Simulation summary

- YGaN2 (P-4m2): PET-OMAD-S (machine-learned potential) elastic stiffness coefficient c44 15.97 GPa, ν (Hill average) 0.392, isotropic aggregate VP 5.763 km/s, S-wave velocity of the polycrystalline material 2.433 km/s, ΘD (elastic) 336.5 K
- alpha-CuInSe2: PET-OMAD-S (machine-learned potential) elastic stiffness coefficient c44 29.98 GPa, ν (Hill average) 0.350, isotropic aggregate VP 3.871 km/s, S-wave velocity of the polycrystalline material 1.859 km/s, ΘD (elastic) 215.5 K; vs experiment: Poisson's ratio = 0.35 (polycrystal, 295 K, from pulse-echo speeds of sound), longitudinal speed of sound = 4.143 km/s (polycrystal, 295 K, ultrasonic pulse-echo), transverse speed of sound = 1.982 km/s (polycrystal, 295 K, ultrasonic pulse-echo), Debye temperature = 221.9 K (chalcopyrite)
- cubic ZrC: GGA-PBEsol elastic stiffness coefficient c44 155.6 GPa, ν (Hill average) 0.209, isotropic aggregate VP 8.312 km/s, S-wave velocity of the polycrystalline material 5.043 km/s, ΘD (elastic) 710.3 K; vs experiment: C44 = 159.3 GPa (single crystal, 298 K, carbon-deficient, ZrC0.89 to ZrC0.94), Poisson's ratio = 0.196 (cubic, polycrystal, 293 K), longitudinal speed of sound = 8.24 km/s (298 K), Debye temperature = 587 K (diffraction)
- SrIn2P2 (R-3m): PET-OMat-S (machine-learned potential) elastic stiffness coefficient c44 22.77 GPa, ν (Hill average) 0.262, isotropic aggregate VP 4.327 km/s, S-wave velocity of the polycrystalline material 2.459 km/s, ΘD (elastic) 271.6 K
- La2PtAg (P4/mmm): PET-OMat-S (machine-learned potential) elastic stiffness coefficient c44 5.77 GPa, ν (Hill average) 0.419, isotropic aggregate VP 2.820 km/s, S-wave velocity of the polycrystalline material 1.053 km/s, ΘD (elastic) 119.5 K
- ZrNb3C2P2 (P3m1): PET-MAD-S 1.6 (machine-learned potential) elastic stiffness coefficient c44 161.9 GPa, ν (Hill average) 0.238, isotropic aggregate VP 7.263 km/s, S-wave velocity of the polycrystalline material 4.258 km/s, ΘD (elastic) 581.3 K
- ZrRh2Cu (Fm-3m): GGA-PBEsol elastic stiffness coefficient c44 89.00 GPa, direction-averaged ωp 4.051 eV, ρ × λ (directional average) 10.87 10⁻¹⁶ Ω m², ν (Hill average) 0.393
- Fe8In (I4/mmm): PET-OMat-S (machine-learned potential) elastic stiffness coefficient c44 93.88 GPa, ν (Hill average) 0.277, isotropic aggregate VP 5.070 km/s, S-wave velocity of the polycrystalline material 2.816 km/s, ΘD (elastic) 401.9 K
- ScAgGa (P-6m2): PET-MAD-S 1.6 (machine-learned potential) elastic stiffness coefficient c44 35.50 GPa, ν (Hill average) 0.277, isotropic aggregate VP 4.674 km/s, S-wave velocity of the polycrystalline material 2.595 km/s, ΘD (elastic) 326.1 K
- ScCu2YO4 (P-3m1): PET-OMat-S (machine-learned potential) elastic stiffness coefficient c44 30.15 GPa, ν (Hill average) 0.319, isotropic aggregate VP 6.399 km/s, S-wave velocity of the polycrystalline material 3.300 km/s, ΘD (elastic) 452.7 K
- MgCd2Sn (P4/mmm): PET-OMAD-S (machine-learned potential) elastic stiffness coefficient c44 13.73 GPa, ν (Hill average) 0.385, isotropic aggregate VP 3.238 km/s, S-wave velocity of the polycrystalline material 1.401 km/s, ΘD (elastic) 168.4 K
- InGa3AlAs5 (R3m): GGA-PBEsol elastic stiffness coefficient c44 33.01 GPa, ν (Hill average) 0.262, Vickers hardness HV from an empirical formula 5.627 GPa, isotropic aggregate VP 4.773 km/s, S-wave velocity of the polycrystalline material 2.712 km/s, ΘD (elastic) 312.1 K